Computed values

* La2SrSe2F4 (I4/mmm, No. 139): EV93 calculated minimum direct band gap 1.806 eV
* copper manganese selenide Cu4MnSe4 (I-42m, No. 121): PET-OMat-S (machine-learned potential) G_VRH 21.69 GPa, Young's modulus (Voigt–Reuss–Hill average) 58.23 GPa, C11 81.25 GPa, C12 48.56 GPa, C13 52.29 GPa, C33 87.68 GPa
* intermetallic BaCa2La (P4/mmm, No. 123): BLYP (remark: doubtful: it relaxed to a cell whose proportions differ from the given one's by over 8%) minimum optical phonon frequency ω_min at the Γ point (imaginary modes negative) 54.47 cm⁻¹
* intermetallic SrMgGa2 (R3m, No. 160): r2SCAN (remark: doubtful) intraband plasma energy for polarisation parallel to the c axis 4.442 eV
* intermetallic CaLaCoGa (F-43m, No. 216): mBEEF (remark: not the ground state) magnetic moment per atom 0.33 μB per atom
* CuAu2In (P4/mmm): r2SCAN ΔHf -0.10 eV per atom
* intermetallic Hf3MoIr2 (Cmmm, No. 65): mBEEF atomic volume 16.9 Å³ per atom
* intermetallic Co3Al2 (R-3m, No. 166): PBEsol ΔHf -0.27 eV per atom
* intermetallic Ca2Rh3Pd (R-3m, No. 166): r2SCAN mass density 7.691 g/cm³, average nearest-neighbor distance 2.808 Å, cell length a 5.300 Å, unit-cell parameter c 13.19 Å, mean Pd-site bond distance (CN = 6) 2.678 Å
* hafnium silicate (I4_1/amd, No. 141), uniaxial strain ∥ [110]: -3%: HSE06 calculated minimum direct band gap 7.620 eV
* ordered Mg0.25Cd0.75Se (Cm, No. 8): HSE06 (remark: doubtful: it includes the strain energy of another functional's geometry) CdSe–MgSe mixing energy (P63mc endmembers as reference) 2.381 meV atom⁻¹
* potassium lithium telluride KLiTe (P-6m2, No. 187): WC G_VRH 12.46 GPa, Young's modulus (Voigt–Reuss–Hill average) 30.66 GPa, C11 46.33 GPa, C12 14.90 GPa, C13 6.45 GPa
* ScGe2NbO8 (I-4, No. 82): r2SCAN cell length a 4.794 Å, unit-cell parameter c 10.47 Å, mass density 5.676 g/cm³, average nearest-neighbor distance 1.823 Å
* AlGaInBAs3N (P1, No. 1): PBEsol average N nearest-neighbor distance 1.517 Å
* Ga5N2P3 (R3m, No. 160): HSE06 calculated electronic band gap 0.00 eV
* antifluorite magnesium silicide, +2% (111) biaxial strain: PBEsol atomic volume 21.8 Å³ per atom [measured: unstrained Mg2Si (Fm-3m): volume 21.34 Å³/atom (diffraction)]
* Y3Fe2Mg (P4/mmm): TASK electronic density of states near the Fermi level (within about 0.2 eV) 1.243 states/eV per atom, spin polarisation in the vicinity of the Fermi level -55.03 %, maximum spin magnetic moment on a single atom 2.703 Bohr magnetons
* Sr2ZnS2F2 (P-4m2): LDA atomic volume 17.8 Å³ per atom
* Sc4P3Se (I4/mmm): SevenNet-0 (machine-learned potential) atomic volume 19.3 Å³ per atom
* titanium cobalt silicide TiCoSi (P-62m, No. 189), uniaxial strain ∥ [11-20]: +1.2%: OFR2 electronic density of states near the Fermi level (within about 0.2 eV) 0.712 states/eV per atom, total energy per atom referenced to zero strain 1.388 meV atom⁻¹, uniaxial stress σ (positive in tension) 3.048 GPa
* Zn5S2Se2Te (Imm2): Stillinger-Weber (force field) G_VRH 34.88 GPa, Young's modulus (Voigt–Reuss–Hill average) 92.32 GPa, Poisson's ratio from the Hill-averaged bulk and shear moduli 0.324, polycrystalline longitudinal sound velocity 5.228 km s⁻¹, S-wave velocity of the polycrystalline material 2.670 km s⁻¹, θD from elastic constants 313.3 K
* vanadium diantimonide (I4/mcm, No. 140): PBEsol+SOC electronic density of states near the Fermi level (within about 0.2 eV) 0.877 states/eV per atom
* potassium indium oxide KInO2 (R-3m, No. 166): PBEsol calculated electronic band gap 2.24 eV
* Ni2Nb2GeSi (P4mm, No. 99): r²SCAN+rVV10 ΔHf -0.62 eV per atom